First-principles data

N12 predicts that Fe5Ga [Cmmm] has a density of states within about 0.2 eV of the Fermi energy of 0.999 states/eV per atom, an electron spin polarization in an energy window around EF of -20.53 % and a largest on-site spin moment of 2.269 μB. r2SCAN predicts that Ga₂AlP₂As [P-3m1] (under an applied pressure of 3 GPa) has a calculated VBM–CBM gap of 0.00 eV. OFR2 gives Ru₅Si [P2/m] a density of states within about 0.4 eV of the Fermi energy of 1.048 states/eV per atom. r2SCAN gives Ti₄In₃ [P6/mmm] a unit-cell edge length a of 5.520 Å, a c of 5.042 Å, a crystallographic density Dx of 6.690 g/cm³ and a mean NN distance of 2.683 Å. BEEF-vdW predicts that VWS₂Te₂ [P3m1] has a density of states within about 0.2 eV of the Fermi energy of 0.301 states/eV per atom, an electron spin polarization in an energy window around EF of -67.56 % and a largest on-site spin moment of 0.799 μB. PET-OMat-S+D3(BJ) (machine-learned potential) predicts that MgCd2Cl6 [C2/m] has a modulus of rigidity (Hill average) of 11.11 GPa, an E_VRH of 28.48 GPa and a Hill-averaged Poisson ratio of 0.282. rMS-RPBEl gives YAlO3 [Pnma] an average volume per atom of 10.4 Å³ per atom. Measurements on YAlO3 (P63/mmc) find a volume of 12.34 Å³/atom (diffraction). r2SCAN predicts that FrAtBrCl [R3m] has a max. Γ phonon freq. (computed cell) of 232.6 cm^-1. HISS gives V2Al [Cmcm] (+2% biaxial strain in the (010) plane) an average volume per atom of 13.7 Å³ per atom. r2SCAN+SOC gives Y6SnSiC2 [Fm-3m] a density of states within about 0.2 eV of the Fermi energy of 0.411 states/eV per atom. optPBE-vdW predicts that CaCsSCl [R3m] has an average volume per atom of 31.3 Å³ per atom. PET-OMat-S (machine-learned potential) predicts that KCoO₂ [P4/nmm] (remark: not the ground state) has an average volume per atom of 14.9 Å³ per atom. In experiments on KCoO2 (P4/nmm), the volume is 14.36 Å³/atom (diffraction). vdW-DF3-opt1 gives Na₂CdGeSeS₃ [Cm] an electron effective mass m* of 0.47 m₀. LDA gives Mo₂WRh₅ [Amm2] (remark: doubtful: it includes the strain energy of another functional's geometry) an E_form of -0.24 eV atom⁻¹. r2SCAN gives Sc₆Ga₂O [Fm-3m] a unit-cell edge length a of 8.756 Å, a crystallographic density Dx of 4.207 g/cm³ and a mean NN distance of 2.384 Å. r2SCAN+rVV10 predicts that GeBi₂Te₄ [R-3m] (uniaxial [1-100] strain of -2.4%) has a lowest zone-centre optic mode frequency (negative when imaginary) of 27.03 cm^-1.